Benchmark for C7H6Cl2N2S (P-1)

Volume
- calculated, r2SCAN+rVV10: 11.9 Å³/atom
- measured: 12.70 Å³/atom (291 K, diffraction)